Simulation summary

Calculations on CuInSn (P4/nmm, no. 129) with LDA yield a DOS within ~0.2 eV of EF of 0.383 states/eV per atom. Calculations on Ti2Ag2Cu2InAl (P-4m2, no. 115) with r2SCAN+rVV10 yield a DOS within ~0.2 eV of EF of 0.478 states/eV per atom. Calculations on V3PtB4 (Pmmm, no. 47) with PBEsol yield a DOS within ~0.2 eV of EF of 0.804 states/eV per atom, a Hill shear modulus of 158.9 GPa, a polycrystalline Young's modulus (Hill) of 401.4 GPa, a VRH Poisson's ratio of 0.263, a longitudinal wave velocity of the polycrystalline aggregate of 7.512 km/s and a transverse wave speed cT in a polycrystalline solid of 4.258 km/s. With r2SCAN+D4, we obtain for CdNSe3 (R-3, no. 148) a DOS within ~0.2 eV of EF of 0.172 states/eV per atom. With PBEsol, we obtain for VMoN (P4/nmm) (on the lattice of NbMoN) a DOS within ~0.2 eV of EF of 0.833 states/eV per atom. With r2SCAN+SOC, we obtain for Hf4O (Pm-3m, no. 221) a DOS within ~0.2 eV of EF of 0.645 states/eV per atom. Calculations on rhombohedral lanthanum ferrite (at 2.5 GPa) with LDA yield a DOS within ~0.2 eV of EF of 0.686 states/eV per atom, a spin polarization near the Fermi level of -68.28 % and a largest on-site spin moment of 2.697 μB. In the lab, LaFeO3 (orthorhombic perovskite, Pnma) at ambient pressure shows an ordered moment of 4.6 μB (for Fe). Calculations on CrZnSn2O6 (R3, no. 146) with LDA yield a DOS within ~0.2 eV of EF of 0.252 states/eV per atom, a spin polarization near the Fermi level of 19.09 % and a largest on-site spin moment of 3.159 μB. With optB88-vdW, we obtain for MgScTi2N (P4/mmm, no. 123) a DOS within ~0.2 eV of EF of 0.633 states/eV per atom. Calculations on BaSr2SnN (P4/mmm, no. 123) with r2SCAN yield a DOS within ~0.2 eV of EF of 1.007 states/eV per atom, a direction-averaged Drude plasma frequency of 2.979 eV, an ωp (basal plane) of 2.631 eV, a ħω_p,c of 3.575 eV, a (ρλ)_avg over directions of 19.71 10⁻¹⁶ Ω m² and a ρλ perpendicular to the c-axis of 23.99 10⁻¹⁶ Ω m². With PBEsol, we obtain for cubic niobium-tin (-1% uniaxial strain along [111]) a DOS within ~0.2 eV of EF of 1.446 states/eV per atom, an energy relative to the unstrained structure of 0.551 meV per atom and a uniaxial stress (+ tensile, − compressive) of -0.835 GPa. Calculations on MAX-phase Zr2InN (+2% biaxial strain in the (11-20) plane) with r2SCAN+SOC yield a DOS within ~0.2 eV of EF of 0.416 states/eV per atom. Calculations on Z-phase TaCrN (P4/nmm) (+1% biaxial strain in the (100) plane) with HISS yield a DOS within ~0.2 eV of EF of 0.267 states/eV per atom, an energy relative to the unstrained structure of 4.449 meV per atom and an average in-plane stress (σxx + σyy)/2 (tensile > 0) of 6.518 GPa. Calculations on TaRuCoZn (F-43m) with r2SCAN yield a DOS within ~0.2 eV of EF of 0.129 states/eV per atom, a direction-averaged Drude plasma frequency of 1.523 eV and a (ρλ)_avg over directions of 78.84 10⁻¹⁶ Ω m². With optB88-vdW, we obtain for Hf3TaAl2C2 (P3m1, no. 156) a DOS within ~0.2 eV of EF of 0.345 states/eV per atom. With HSE06, we obtain for Hf2VAu (P4/mmm, no. 123) (on the lattice of Ti2VAu) a DOS within ~0.2 eV of EF of 0.683 states/eV per atom and an average vF of 5.087 10⁵ m/s. With MS1, we obtain for Pd5Al3 (Cmmm, no. 65) a DOS within ~0.2 eV of EF of 0.366 states/eV per atom. Calculations on La2Au3Si (Pmm2, no. 25) with vdW-DF-cx yield a DOS within ~0.2 eV of EF of 0.643 states/eV per atom. Calculations on cubic Laves phase LaIr2 with optPBE-vdW yield a DOS within ~0.2 eV of EF of 0.576 states/eV per atom. Calculations on ZnPtSn (F-43m, no. 216) with r2SCAN+SOC yield a DOS within ~0.2 eV of EF of 0.371 states/eV per atom and an average vF of 10.87 10⁵ m/s. Calculations on Ru3Pt2Ni (P4/mmm, no. 123) (+1.5% biaxial strain in the (100) plane) with PBEsol yield a DOS within ~0.2 eV of EF of 1.361 states/eV per atom, an energy relative to the unstrained structure of 9.868 meV per atom and an average in-plane stress (σxx + σyy)/2 (tensile > 0) of 7.578 GPa. With LDA, we obtain for PdSn2 (Fm-3m, no. 225) a DOS within ~0.2 eV of EF of 0.377 states/eV per atom, an average vF of 9.717 10⁵ m/s, a Hill shear modulus of 24.06 GPa, a polycrystalline Young's modulus (Hill) of 66.90 GPa, a c11 of 137.9 GPa and a c12 of 83.26 GPa. Calculations on CsCl-type VRu with HSE06 yield a DOS within ~0.2 eV of EF of 1.192 states/eV per atom and an average vF of 3.981 10⁵ m/s. Calculations on Au6CdAg (Cmmm, no. 65) with HSE12 yield a DOS within ~0.2 eV of EF of 0.224 states/eV per atom.